Calculations on HfTi3N4 [Cmmm, no. 65] ((001) plane strained biaxially by -1%) with GFN1-xTB (tight binding) yield an energy relative to the unstrained cell of 2.059 meV/atom and a mean in-plane stress, positive in tension of -4.098 GPa.

Calculations on HfCoNiSi2 [I-4m2] (+1.2% biaxial strain in the (110) plane) with GGA-PBEsol yield a strain normal to the (110) plane of -0.968 %.

With GGA-PBEsol, we obtain for PtSeTe [P3m1] (+1.2% uniaxial strain along [11-20]) a density of states within about 0.2 eV of the Fermi level of 0.332 states/eV per atom, an energy relative to the unstrained cell of 1.165 meV/atom and a uniaxial stress, positive in tension of 1.488 GPa.

Calculations on an atomically thin sheet of PbCl2 (constrained to the PbBr2 lattice) with HSE06@PBE yield an ionization energy of 7.87 eV.

Experiment gives Sn (Fd-3m) a Debye temperature of 210 K (gray). Experiment gives Sn (I41/amd) a Vickers hardness of 0.0696 GPa (polycrystal, load 0.49 N, Vickers microhardness) and a longitudinal speed of sound of 3380 m/s (293 K). Experiment gives Sn (β-Sn (white), I41/amd) a transverse speed of sound of 1650 m/s, or 1.65 km/s (293 K). Calculations on α-Sn [Fd-3m] with GFN1-xTB (tight binding) yield a Vickers hardness (empirical estimate) of 2.573 GPa, a longitudinal speed of sound in a polycrystal of 3.773 km/s, a transverse speed of sound in a polycrystal of 1.725 km/s and an elastic Debye temperature of 177.9 K.

Calculations on Si3Ge5 [P-43m] (+0.5% biaxial strain in the (001) plane) with DFT-LDA yield an energy relative to the unstrained cell of 0.519 meV/atom and a mean in-plane stress, positive in tension of 0.783 GPa.

With r²SCAN, we obtain for BaZrSi2 [Amm2, no. 38] (remark: doubtful: it includes the strain energy of another functional's geometry) an energy of formation of -0.43 eV/atom.

With rigid-ion Morse (force field), we obtain for monoclinic ZrO2 ((001) in-plane biaxial strain of +2%, no out-of-plane cell relaxation) an energy relative to the unstrained cell of 18.51 meV/atom and a mean in-plane stress, positive in tension of 12.02 GPa.